ZrSe2 [P42/nmc] by MACE-MPA-0 (machine-learned potential) -> mean atomic volume 24.3 Å^3/atom
YAlSi₂O₇ [C2] by DFT (PBE) -> effective mass of electrons 0.51 m₀
Nb₂CN [Cmmm], ordered, space group P4/mmm by WC -> density of states within about 0.4 eV of the Fermi energy 0.418 states/eV per atom
rock-salt yttrium monoantimonide by revPBE -> density of states within about 0.2 eV of the Fermi energy 0.143 states/eV per atom
WS₂ (tungsten(IV) sulfide) [P2₁/c] by r2SCAN meta-GGA (remark: doubtful: it includes the strain energy of another functional's geometry) -> total-energy difference E − E_P42/mnm -112.3 meV atom⁻¹
TiVO₄ [I4̄m2], initial space group: Pmn21 by DFT-LDA -> ρ 4.234 g/cm^3, mean NN distance 1.895 Å, length of lattice vector a 3.722 Å, cell length c 9.220 Å, shortest V–X distance (X any atom) 1.887 Å
ordered Hf₀.₅Zr₀.₅O₂ [P4̄m2], biaxially strained by +3% in the (001) plane by DFT (PBE) -> softest optical mode frequency at q = 0 (negative if unstable) -78.13 1/cm, direction-averaged optical dielectric constant 5.324
WReS₄, free-standing 2D crystal by DFT (PBEsol) (remark: doubtful: it includes the strain energy of another functional's geometry) -> formation energy per atom -0.62 eV atom⁻¹
GaAl₆NAs₆ [Cm] by DFT (PBEsol) -> mean atomic volume 20.5 Å^3/atom
BaTiAg₂Sb₄ [P4mm] by PET-OMAD-S (machine-learned potential) -> modulus of rigidity (Hill average) 17.73 GPa, VRH-averaged elastic modulus E 48.13 GPa, elastic stiffness coefficient c11 78.69 GPa, elastic stiffness coefficient c12 56.41 GPa, elastic stiffness coefficient c13 43.06 GPa, elastic stiffness coefficient c33 68.70 GPa
Co6Pd [P-3m1] by PET-OMat-S (machine-learned potential) (remark: without LO-TO splitting) -> highest phonon wavenumber at q = 0 (without LO–TO splitting) 290 1/cm
Sr2GaBiO6 [Fm-3m] by PET-OMat-S (machine-learned potential) -> compression modulus 126 GPa
ordered In₀.₅Sc₀.₅N [P3m1] by DFT (PBEsol) -> compression modulus 139 GPa
cubic perovskite BaCrO₃ by DFT (PBEsol) (remark: not the ground state) -> formation energy per atom -2.41 eV atom⁻¹
Ga₂PbGeI₂, free-standing 2D crystal by DFT (PBEsol) -> calculated band gap E_g 0.00 eV
TiS₂ (titanium disulphide) [P6₃mc], lattice fixed to that of SnS₂ by PBE+D3(BJ) -> mean NN distance 2.487 Å, average distance from the Ti site to its 6 nearest neighbors 2.487 Å
SC16 gallium monoarsenide, biaxially strained by -3% in the (111) plane by GFN1-xTB (tight binding) -> E_strained − E_unstrained 15.01 meV atom⁻¹, ⟨σ_∥⟩ (tension positive) -3.765 GPa
AlSb [F-43m] by PBEsol+D3(BJ) -> formation energy per atom -0.04 eV atom⁻¹ [expt.: formation enthalpy -50.2 kJ/mol]
BaLaAl8 [Cmmm] by r2SCAN meta-GGA (remark: doubtful) -> density of states within about 0.2 eV of the Fermi energy 0.337 states/eV per atom
Cd₂PbSnS₄ [Cmmm] by HSEsol -> calculated band gap E_g 0.00 eV
YGa4N5 [R-3m] by DFT (PBE) -> mean atomic volume 10.9 Å^3/atom
ordered Mg₀.₅Cd₀.₅S₀.₅Se₀.₅ [R3m], uniaxially strained by +0.75% along [112̄0] by DFT (PBEsol) -> mean atomic volume 25.4 Å^3/atom
In₃AsSb₂ [Imm2] by DFT (PBE) -> mean atomic volume 34.5 Å^3/atom
cubic strontium titanium trioxide [Pm3̄m], uniaxially strained by -1% along [110] by r2SCAN+rVV10 (remark: without LO-TO splitting) -> highest phonon wavenumber at q = 0 (without LO–TO splitting) 557 1/cm [expt.: unstrained SrTiO3 (cubic perovskite, Pm-3m): highest zone-centre phonon 546.1 cm⁻¹ (single crystal, 300 K, FTIR reflectivity)]